crystal; space group; case; observed; functional; result
Ba2CoMnO6; Pmma; -; -; r²SCAN+U; "density 5.97 g cm⁻³; energy relative to the most stable decomposition products 4 meV/atom"
Li4BeN2; P6_3/mmc; -; -; DFT (r2SCAN); V/N 9.2 Å³/atom
K2MoO4; Fd-3m; -; -; DFT (r2SCAN); electronic part of the relative permittivity at the r²SCAN level 2.69
Ba4Mn2Nb2O11; Pm; -; -; r²SCAN+U; "density 5.79 g cm⁻³; energy relative to the most stable decomposition products 87 meV/atom"
KBS2O8; P1; -; -; DFT (r2SCAN); V/N 13.1 Å³/atom
MnVO3; Cc; -; -; DFT (r2SCAN); V/N 10.2 Å³/atom
MnPtSe3; C2/m; -; -; r²SCAN+rVV10; V/N 21.5 Å³/atom
Li3OsIr2; P6_3/mmc; -; -; DFT (r2SCAN); "density 12.32 g cm⁻³; atomisation energy per atom 4.63 eV per atom; DOS at the Fermi level 0.51 per eV per atom"
perovskite KCoF3; Pm-3m; -; Néel temperature = 109.5 K (calorimetry); r²SCAN+U fit to orders, Monte Carlo; T_N from exchange constants fitted to spin-configuration energies 137 K
NaB3O5; P2_1; -; (Na2O)0.25(B2O3)0.75 (alloy, amorphous): density = 2.266 g/cm³ (annealed glass, batch composition, Archimedes in kerosene); r²SCAN+rVV10; "density 2.72 g cm⁻³; energy relative to the most stable decomposition products 88 meV/atom; atomisation energy per atom 6.30 eV per atom"
Y2MnFeO6; P2_1/c; element: Mn; -; PBEsol+U+V; "mean U_LR 7.12 eV; mean extended Hubbard parameter V for metal–ligand pairs (linear response) 1.09 eV; fraction of d character at the top of the valence band in PBEsol+U+V 22 %"
BaPt6B4; P6/mmm; -; -; DFT (r2SCAN); total magnetic moment per atom 0.00 μB/atom
NaYS2; R-3m; -; -; HSE06, on the structure from r²SCAN+rVV10; optical dielectric constant ε∞ calculated with HSE06 4.63
CsSrI3; Cmcm; -; -; DFT (r2SCAN); V/N 48.5 Å³/atom
C14 WBe2; P63/mmc; -; -; DFT (PBE); total magnetic moment per atom 0.00 μB/atom
AgSO3F; P21; -; -; hybrid DFT (HSE06); calculated bandgap 4.50 eV
KAlSiS4; I-4; -; -; DFT (PBE); ΔHf -1.01 eV per atom
CoMoN2; P63/mmc; -; -; DFT (r2SCAN); calculated minimum vertical gap between the valence and conduction bands 0.07 eV
Cs2Mn3Te4; Ibam; compare: mixture; -; LDA against the same mixture; LDA energy relative to the mixture of competing phases -61 meV/atom
Cs2BaS2; Ibam; -; -; hybrid DFT (HSE06); calculated minimum vertical gap between the valence and conduction bands 3.14 eV
Nb5NiAuAl; Fmmm; -; -; DFT (r2SCAN); ΔHf -0.19 eV per atom
MgGe2F6; Pnnm; -; -; DFT (PBE); "density 2.58 g cm⁻³; energy relative to the most stable decomposition products -23 meV/atom; atomisation energy per atom 4.36 eV per atom"
Mg2Cd3S5; P3m1; -; -; r²SCAN+rVV10; ΔHf -1.13 eV per atom
NiP2; Pnma; -; NiP2 (C2/c): formation enthalpy = -40 kcal/mol (298 K); DFT (r2SCAN); ΔHf -0.38 eV per atom
CoTe6Br3; R-3c; -; -; DFT (PBE); "density 5.11 g cm⁻³; energy relative to the most stable decomposition products -25 meV/atom; atomisation energy per atom 2.60 eV per atom"
NbSiO4; I41/amd; -; -; DFT (PBE); "G 84 GPa; elastic modulus (E) 219 GPa"
YCu2BS4; I-42m; -; -; DFT (r2SCAN); ΔHf -0.97 eV per atom
Cs2LuBr5; Pnma; -; -; HSEsol; total magnetic moment per atom 0.00 μB/atom
AcZnGe; P-6m2; -; -; r²SCAN+rVV10; calculated bandgap 0.00 eV
BaRuO4; Pnma; -; -; DFT (PBEsol); total magnetic moment per atom 0.00 μB/atom
LiYbO2; I4_1/amd; -; -; the Hubbard-I limit (on PBEsol, with multiplets scaled to measurement); "valence-band-to-4f charge-transfer energy 4.3 eV; Hubbard-I lanthanide valency 3"
Cs2Rb2PtAg2; I2_12_12_1; -; -; DFT (r2SCAN); ΔHf 0.08 eV per atom